Calculated properties

HfNb2WP4 (Pmm2) by PBEsol => bulk modulus K 201 GPa
CsInSe2 (C2/c) by PET-OMat-S+D3(BJ) (machine-learned potential) => cell volume per atom 37 Å³/atom
GaBP2 (P-4m2), at a pressure of 4 GPa by r2SCAN => cell volume per atom 15 Å³/atom
Mo2MgO4 (Fd-3m) by PET-OMAD-S (machine-learned potential) => cell volume per atom 11 Å³/atom
MoNbTi6C4 (R3m) by PBEsol => calculated energy band gap 0.0 eV
RhRuYAs2 (I-4m2) by PBEsol => cell volume per atom 17 Å³/atom
AuTa4 (Fmmm), (010)-plane biaxial strain: -3%, cell clamped out of plane by HSE06 => density of states N(E) averaged over approximately E_F ± 0.2 eV 0.652 states/eV per atom, ΔE vs. the undeformed cell 51.14 meV per atom, mean in-plane normal stress in the tension-positive convention -16.40 GPa
huanzalaite (magnesium tungstate) by PET-OMAD-S (machine-learned potential) (remark: without LO-TO splitting) => highest optical phonon frequency at Γ 896 cm-1 [measured: highest zone-centre phonon = 916.8 cm⁻¹ (wolframite, single crystal, Raman scattering)]
AuCs5Cl4 (I4/mmm), at the lattice parameters of Cs5AuBr4 by HISS => calculated minimum direct energy gap 3.294 eV
Al2Pt2Rh (P-3m1) by r2SCAN => cell volume per atom 15 Å³/atom
PbSn2SSeTe (I4mm) by r2SCAN+SOC => cell volume per atom 29 Å³/atom
FeInF6 (P-1) by LDA (remark: doubtful: it includes the strain energy of another functional's geometry) => ΔH_f -2.5 eV atom⁻¹